DFT results

r2SCAN predicts that rhombohedral K2BiPb3 (R-3m, rhombohedral) has a unit cell dimension a of 6.637 angstrom, a lattice parameter c of 16.82 angstrom, a D_calc of 7.055 g/cm^3 and an average nearest-neighbor distance of 3.522 angstrom.
rev-vdW-DF2 gives cubic HfOs (Pm-3m, cubic) (remark: without LO-TO splitting) a highest Γ-point phonon frequency of 154 cm^-1.
Experimentally, unstrained Cu2ZnSnSe4 (I-42m) has a volume of 22.93 Å³/atom (diffraction). PBE+D3(BJ) predicts that kesterite Cu2ZnSnSe4 (I-4) (-2.25% biaxial strain in the (001) plane) has a mean atomic volume of 23.3 A^3/atom.
PBEsol gives trigonal ordered CdS0.75Se0.25 (P3m1, trigonal) an elastic stiffness constant C33 of 91.49 GPa, an elastic stiffness constant C44 of 14.27 GPa, a Poisson's ratio (Voigt–Reuss–Hill average) of 0.370, an isotropic aggregate VP of 3.985 km/s, a polycrystalline transverse sound velocity of 1.809 km/s and a ΘD (elastic) of 206.2 K.